Computed values

According to HSE06, Ta2Mn2Ir3Rh (space group Fmmm) has an atomic volume of 15.0 Å³/atom.
According to HISS, PtAg (space group P63/mmc) has an atomic volume of 16.0 Å³/atom.
At the HSE06 level, Sc2GaAlN4 (space group P4/mmm) (at 5 GPa) shows an atomic volume of 10.0 Å³/atom.
At the r2SCAN-L level, TlInCd2F4Cl2 (space group I4mm) shows an atomic volume of 21.3 Å³/atom.
According to r2SCAN, Nb5In (space group P4/mmm) has an atomic volume of 18.6 Å³/atom.
According to OFR2, TiVB4 (space group P6/mmm) (superlattice with a 1 + 1 repeat) has an atomic volume of 8.1 Å³/atom.
At the r2SCAN level, YTiCu2 (space group P4/mmm) shows an atomic volume of 17.3 Å³/atom.
According to PET-OMAD-S (machine-learned potential), ordered In0.2Al0.8Sb (space group I-4m2) has an atomic volume of 30.1 Å³/atom.
According to r2SCAN, Ag2SiSe3 (space group P21/c) has an atomic volume of 24.4 Å³/atom.
At the rigid-ion Morse (force field) level, zircon-type titanium orthosilicate (remark: doubtful: it relaxed to a cell whose proportions differ from the given one's by over 8%) shows an atomic volume of 10.2 Å³/atom.
When Ni3Sb (Pmmn) is measured, the volume is 13.02 Å³/atom (diffraction). According to PET-OMat-S (machine-learned potential), Ni3Sb (space group I4/mmm) has an atomic volume of 12.9 Å³/atom.
According to HSE06, WPd3 (space group I4/mmm) has an atomic volume of 14.6 Å³/atom.
At the MACE-MPA-0 (machine-learned potential) level, Rb3ClI2 (space group Immm) shows an atomic volume of 46.4 Å³/atom.
According to PET-OMat-S+D3(BJ) (machine-learned potential), Mn2CoAl (space group F-43m) (+3% biaxial strain in the (110) plane) has an atomic volume of 11.8 Å³/atom.
At the r2SCAN level, BaCu2Al (space group C2/m) shows an atomic volume of 22.9 Å³/atom.
At the HSE06 level, K3Ta2NbO9 (space group Cmmm) shows an atomic volume of 12.7 Å³/atom.
At the r2SCAN level, YScIn2N4 (space group R-3m) (uniaxially strained by -0.8% along [0001]) shows an atomic volume of 12.8 Å³/atom.
At the LDA level, diiron silicide (space group P-3m1) shows an atomic volume of 10.2 Å³/atom.
At the PBEsol level, Pb2ZnSSe2 (space group Imm2) shows an atomic volume of 24.0 Å³/atom.
According to PET-MAD-S 1.6+D3(BJ) (machine-learned potential), ordered CsK0.5Rb0.5Se0.25S0.75 (space group Fmm2) has an atomic volume of 41.3 Å³/atom.
According to EAM (force field), WCo3Al2 (space group P4/mmm) (under biaxial strain of +1.5% in the (001) plane) (remark: doubtful: it relaxed to a cell whose proportions differ from the given one's by over 8%) has an atomic volume of 13.9 Å³/atom.
In the lab, CaSO4 (Cmcm) shows a volume of 12.63 Å³/atom (diffraction). According to LDA, calcium sulfate (space group Pmn21) has an atomic volume of 12.1 Å³/atom.
According to HISS+SOC, IrB4 (space group R-3m) has an atomic volume of 8.2 Å³/atom.
According to PBEsol, Ba2AuAlO4 (space group P4/mmm) has an atomic volume of 15.3 Å³/atom.
At the HSEsol level, LaMo2C2 (space group I4/mmm) shows an atomic volume of 14.7 Å³/atom.
According to LDA, InGeTe (space group R-3m) has an atomic volume of 29.9 Å³/atom.
At the r2SCAN+D4 level, KSe4S4 (space group I-4) shows an atomic volume of 30.7 Å³/atom.
According to PBEsol, CaZnGe (space group P63/mmc) has an atomic volume of 21.0 Å³/atom.
According to PET-OMat-S (machine-learned potential), NbMo4Si (space group Amm2) (uniaxially strained by +1% along [001]) has an atomic volume of 15.7 Å³/atom.
At the r2SCAN level, In2Ga3P2Bi3 (space group R3m) shows an atomic volume of 29.4 Å³/atom.
According to optB88-vdW, ordered In0.5Ga0.5Se0.5Te0.5 (space group P3m1) (under biaxial strain of -1.5% in the (0001) plane) has an atomic volume of 31.0 Å³/atom.
At the HSE06 level, SrIrZn2 (space group R3m) (under biaxial strain of -1.5% in the (0001) plane) shows an atomic volume of 22.0 Å³/atom.